r2SCAN meta-GGA run on ordered Zr0.5Ti0.5Si (Pmn21), neutral Ti-on-Zr antisite, 32-atom supercell, referenced to the pure elements (remark: doubtful: it includes the strain energy of another functional's geometry) finished: E_f = 0.55 eV
r2SCAN meta-GGA run on B2 ScCu (Pm-3m) finished: average volume per atom = 16.9 Å³/atom [lab value: volume = 17.26 Å³/atom (diffraction)]
r2SCAN meta-GGA run on Al3InGa2As6 (P1) (remark: doubtful: it includes the strain energy of another functional's geometry) finished: excess enthalpy over a mechanical mixture of Cm In2GaAs3 and Cm Al2GaAs3 = 3.576 meV per atom
GGA-PBE run on rokühnite (H4FeO2Cl2), (110) face, 5.8 Å thick finished: highest spin moment of any atom = 3.568 μB